Simulation summary

Within N12, AlIn2N3 (space group P3m1, No. 156) (-0.5% uniaxial strain along [0001]) is found to have a volume per atom of 13.5 Å^3/atom.
ZnRh3 (space group P4/mmm, No. 123) was studied in PET-OMAD-S (machine-learned potential), where its ΔE_f equals -0.15 eV/atom.
Within r²SCAN, HgCdSe2 (space group I-42d, No. 122) (remark: doubtful: two programs disagree under PBEsol) is found to have an average linear thermal expansion coefficient at 300 K of 2.702 ppm/K.
Within r²SCAN+D3(BJ), CaCd3F4Cl4 (space group Pm) is found to have a crystal density of 4.285 g/cm^3, an average distance from each atom to its closest neighbor of 2.391 Å, a lattice constant a of 6.717 Å, a lattice constant b of 3.864 Å, a lattice parameter c of 9.164 Å and a lattice angle β of the conventional cell of 104.2 degrees.
Within SevenNet-0+D3(BJ) (machine-learned potential), SrGeF (space group R-3m, No. 166) (remark: without LO-TO splitting) is found to have a highest-frequency Γ mode without LO–TO splitting of 242 1/cm.
Within GGA-PBEsol, BiNbO4 (bismuth niobate) (space group Cmc21, No. 36) is found to have a ΔE_f of -2.16 eV/atom.
Within LDA, In2NiAgAu2 (space group C2, No. 5) is found to have a DOS within ~0.2 eV of E_F of 0.448 states/eV per atom.
Within PBEsol+DMFT, full-Heusler GaCo2V is found to have a theoretical energy band gap of 0.00 eV.
Within SG4, CsPbI3 (space group Cmcm) (remark: doubtful: it includes the strain energy of another functional's geometry) is found to have a ΔE_f of -1.10 eV/atom. Measurements on CsPbI3 (Pnma) find a formation enthalpy of -538.9 kJ/mol (solution calorimetry in DMSO).
Within WC, GaCdAsS (space group R3m, No. 160) is found to have a ΔE_f of -0.49 eV/atom.
Within r²SCAN, Cd3AgLa2 (space group P-6m2, No. 187) (at 1.5 GPa) (remark: without LO-TO splitting) is found to have a highest-frequency Γ mode without LO–TO splitting of 141 1/cm.
Within r²SCAN, HgSc2Se2Te2 (space group C2) is found to have a volume per atom of 33.7 Å^3/atom.
Within LDA, Cu3Ru (space group I4/mmm, No. 139) is found to have a DOS within ~0.2 eV of E_F of 1.119 states/eV per atom and a Fermi-surface average of v_F of 1.701 10⁵ m/s.
Within GGA-PBEsol, Fe9SnSi2 (space group Immm) is found to have a volume per atom of 11.3 Å^3/atom.
Within GGA-PBEsol, Cd2La3In (space group P4/mmm) is found to have a volume per atom of 29.0 Å^3/atom.
Within HSE06, Ca3Al2O6 (space group I4/mmm) (remark: without LO-TO splitting) is found to have a highest-frequency Γ mode without LO–TO splitting of 787 1/cm.